- K2AgFeF6 in Fm-3m, +2% uniaxial strain along [111]: LDA+U (remark: not the ground state) max. atomic spin moment ms 4.344 Bohr magnetons, energy relative to the unstrained structure 0.146 meV per atom, uniaxial stress σ (positive in tension) 0.160 GPa
- LaCoP in P213: GGA-PBE max. atomic spin moment ms 0.000 Bohr magnetons
- Sn2VS5Se in P3m1, ε_[1-100] = -1.6%, uniaxial: HSEsol max. atomic spin moment ms 1.452 Bohr magnetons
- TiRuSr2O6 in P4/mmm, (001) biaxial strain, ε = -0.8%: LDA (remark: doubtful) max. atomic spin moment ms 0.191 Bohr magnetons
- NiLa2O4 in Fmmm, under +3% shear between [110] and [001]: r²SCAN max. atomic spin moment ms 1.505 Bohr magnetons [expt.: unstrained NiLa2O4 (P42/ncm): ordered moment 1.7 μB (for Ni, roughly)]
- Al3GaEu2 in R-3m, (0001) biaxial strain, ε = -2.25%: GGA-PBEsol max. atomic spin moment ms 6.521 Bohr magnetons, energy relative to the unstrained structure 10.04 meV per atom, mean biaxial stress (tension positive) -3.489 GPa
- CdMnZnS3 in Imm2: GGA-PBEsol max. atomic spin moment ms 3.889 Bohr magnetons
- sigma-nickel diphosphate: HSEsol (remark: not the ground state) max. atomic spin moment ms 1.755 Bohr magnetons
- LaTiAl2O6 in I-42m, at 1.5 GPa: optB86b-vdW+U max. atomic spin moment ms 0.908 Bohr magnetons
- GaMnTe2I in P2/m: GGA-PBE max. atomic spin moment ms 4.446 Bohr magnetons
- HfZrPt3Ni3 in P63/mmc: GGA-PBE max. atomic spin moment ms 0.000 Bohr magnetons
- Ti2NbHfO8 in Cmm2, under +3% shear between [100] and [001]: WC max. atomic spin moment ms 0.210 Bohr magnetons
- Fe5Y8B12 in Imm2: GGA-PBE max. atomic spin moment ms 2.110 Bohr magnetons
- MnCdS2 in P3m1: GGA-PBE max. atomic spin moment ms 4.261 Bohr magnetons
- spinel MnCr2S4 in Fd-3m: HSE (remark: not the ground state) max. atomic spin moment ms 4.437 Bohr magnetons [expt.: ordered moment 4.7 μB (powder, for Mn, 4.2 K, neutron diffraction)]
- InCr2LiF8 in I422, (001) biaxial strain, ε = +2.4%: GGA-PBEsol max. atomic spin moment ms 3.427 Bohr magnetons